Calculated properties

When TaWN2 (space group P-6m2) (-0.75% biaxial strain in the (10-10) plane) is calculated with PET-MAD-S 1.6 (machine-learned potential), the cell volume per atom is 10.3 Å³ per atom.

We ran revPBE on Li2CuSb (space group F-43m) and found that its cell volume per atom is 16.5 Å³ per atom.

When SrHo2Ni2P4 (strontium holmium nickel phosphide) (space group C2/c) is calculated with PBE, the formation enthalpy is -0.99 eV atom⁻¹.

We ran HSE06@PBE on cubic SrHfO3 (space group Pm-3m) (under 2 GPa pressure) and found that its calculated Eg (direct) is 5.861 eV. In experiments on SrHfO3 (Pnma), the band gap is 6.1 eV (film, spectroscopic ellipsometry).

We ran HSE06@PBE on GeSi3O8 (space group P3) and found that its calculated Eg (direct) is 6.687 eV.

When Sc2PbHfO6 (space group R-3) (at 3 GPa) is calculated with PBEsol+SOC, the hole effective mass mh* harmonically averaged over directions is 2.381 m_0.

We ran PBE on BiAs (bismuth arsenide) (space group R3m) (keeping the BiSb lattice) and found that its softest optical mode frequency at q = 0 (negative if unstable) is 101.6 cm-1.

When CaCuNiP2 (calcium copper nickel phosphide) (space group I-4m2) (keeping the CaAgNiP2 lattice) is calculated with PBEsol, the DOS within ~0.2 eV of EF is 0.299 states/eV per atom.